First-principles data

Task: estimate the DFT-r2SCAN result for Ti3Al5 (P4/mmm).
Answer: volumetric mass density 3.59 g/cm³, crystal binding energy relative to isolated atoms 4.32 eV per atom and DOS at EF 0.579 per eV per atom

Q: What does DFT-r2SCAN give for TiP-type ZrP?
A: The V/N is 18.7 Å³/atom.
In experiments on ZrP (Fm-3m), the volume is 18.30 Å³/atom (diffraction).

Task: estimate the r2SCAN+rVV10 result for hexagonal ZrTi2(10-11) surface (P6/mmm).
Answer: γ_surf 2.19 J/m^2

Q: What does the study of doping limits (r2SCAN, against HSE06's band edges) give for tetragonal Al2SiS (I-42d)?
A: The p-type Fermi-level pinning energy above the valence-band maximum is 0.63 eV and the n-type dopability limit below the conduction-band minimum (CBM) is -0.22 eV.

Task: estimate the DD-RSH-CAM with spin-orbit coupling result for monoclinic Mg3Nb2O8 (C2/c).
Answer: theoretical bandgap difference (lowest direct − fundamental, DD-RSH-CAM) 0.10 eV

Task: estimate the DFT-r2SCAN result for tetragonal LaMgPdSi2 (I-4m2).
Answer: E_form -0.80 eV per atom

Q: What does DFT-r2SCAN give for Ba4VN4 (P-1)?
A: The volumetric mass density is 5.31 g/cm³, the decomposition energy ΔEd (compound minus competing phases) is 26 meV/atom and the crystal binding energy relative to isolated atoms is 4.59 eV per atom.

Q: What does HSE06 with spin-orbit coupling give for monoclinic Ba2GeAs2 (P21/c)?
A: The theoretical E_gap is 0.90 eV.

Q: What does HSE06, as a correction to r2SCAN+rVV10 give for the (111) surface of CuNb3O8 (C2/m) (remark: a learned potential puts a cut that couldn't be used 0.19 J/m² lower)?
A: The ionization potential from the HSE06 hybrid functional is 6.81 eV and the HSE06 electron affinity of the most stable surface is 5.05 eV.

Task: estimate the DFT-r2SCAN result for hexagonal LaZnGa (P63/mmc).
Answer: mean E_vac for a set of vacancies 1.64 eV

Task: estimate the r2SCAN+rVV10 result for monoclinic Sc2Te(101) surface (C2/m).
Answer: electron work function 3.12 eV

Task: estimate the DFT-r2SCAN result for La3ZnN (Pnma).
Answer: volumetric mass density 6.37 g/cm³, decomposition energy ΔEd (compound minus competing phases) -35 meV/atom, crystal binding energy relative to isolated atoms 4.41 eV per atom and DOS at EF 0.39 per eV per atom

Task: estimate the r2SCAN+rVV10 result for tetragonal Mg2AuInTe4(102) surface (I-42m).
Answer: γ_surf 0.39 J/m^2

Task: estimate the r2SCAN+rVV10 result for orthorhombic Cd3MnTe4 (Pmm2).
Answer: magnetic moment 0.00 μB/atom

Q: What does r2SCAN, against HSE06's band edges give for a Co-for-Ge substitution in tetragonal Ge3Si (P-4m2)?
A: The donor ionization energy is 0.88 eV, the acceptor charge transition level referenced to the VBM is 0.37 eV and the depth of the defect's deepest level from the nearer band edge is 0.37 eV.

Task: estimate the DFT-r2SCAN result for orthorhombic Ti3PtC(121) surface (Imma).
Answer: γ_surf 2.40 J/m^2

Task: estimate the DFT-r2SCAN result for a single germanium impurity atom in hexagonal MoRu3 (P-6m2).
Answer: dilute heat of solution of Ge -0.58 eV, solution energy of Ge referenced to its chemical potential at saturation 0.04 eV and Ge solute misfit volume ΔV -1.2 Å3

Q: What does DFT-r2SCAN give for orthorhombic CoGe2(201) surface (Cmce) (no spin)?
A: The electron work function is 4.77 eV.

Q: What does r2SCAN, against HSE06's band edges give for interstitial Li in pyrochlore La2Hf2O7 (Fd-3m)?
A: The donor ionization energy is 1.06 eV, the acceptor charge transition level referenced to the VBM is 4.92 eV and the depth of the defect's deepest level from the nearer band edge is 1.06 eV.

Q: What does a fit to the RPA's screening (on r2SCAN's bands) give for rhombohedral Cs3In2Cl9 (R-3c)?
A: The inverse screening length is 1.24 Å⁻¹.

Q: What does r2SCAN+rVV10 give for orthorhombic Mg2CdTe3 (Cmc21)?
A: The volumetric mass density is 4.45 g/cm³ and the crystal binding energy relative to isolated atoms is 2.92 eV per atom.

Q: What does r2SCAN+rVV10 give for orthorhombic BaAg2SiS4 (I222)?
A: The volumetric mass density is 4.67 g/cm³, the decomposition energy ΔEd (compound minus competing phases) is -25 meV/atom and the crystal binding energy relative to isolated atoms is 4.28 eV per atom.

Q: What does DFT-r2SCAN give for a single tin impurity atom in monoclinic MgHf5N6 (C2/m)?
A: The dilute heat of solution of Sn is 4.34 eV, the solution energy of Sn referenced to its chemical potential at saturation is 4.34 eV and the Sn solute misfit volume ΔV is 2.5 Å3.

Task: estimate the DFT-r2SCAN result for orthorhombic Ta2VB4(110) surface (Immm).
Answer: electron work function 4.39 eV

Q: What does DFT-r2SCAN give for orthorhombic Mn3CoRu2As3(131) surface (Amm2)?
A: The γ_surf is 1.14 J/m^2.

Q: What does DFT-r2SCAN give for orthorhombic TiMn6Al5 (Immm)?
A: The V/N is 14.3 Å³/atom.

Task: estimate the DFT-r2SCAN result for tetragonal Fe2Co2Al (I4/mmm).
Answer: max. atomic moment 2.92 Bohr magnetons, net magnetization 1.64 T, magnitude of the spin polarization at the Fermi level 5 % and magnetic energy difference ΔE = E_other − EFM (lowest-energy other order) 6 meV per magnetic atom

Q: What does DFT-HSE06 give for orthorhombic Sr3Pd2Cu (Pnma)?
A: The theoretical E_gap is 0.00 eV.

Q: What does r2SCAN+rVV10 give for monoclinic PdGeTe4 (P2/m)?
A: The formation energy of the most stable exchange antisite pair is 0.28 eV.

Task: estimate the DFT-r2SCAN result for monoclinic Mn3FeGe2(010) surface (Cm).
Answer: γ_surf 1.22 J/m^2

Task: estimate the DFT-HSE06 result for tetragonal Ag16Zn8TiSi7Se32 (I-4).
Answer: volumetric mass density 5.30 g/cm³ and decomposition energy ΔEd (compound minus competing phases) 4 meV/atom

Task: estimate the derived from HSE06, and from the study of doping limits (r2SCAN, against HSE06's band edges) result for monoclinic CuCdGaS3 (Cm).
Answer: Fermi energy range ΔEF between the two doping limits 1.35 eV